## dicobalt boride (#140)
AM05 results
volume: 8.3 Å³ per atom
measured: volume = 8.85 Å³/atom (diffraction)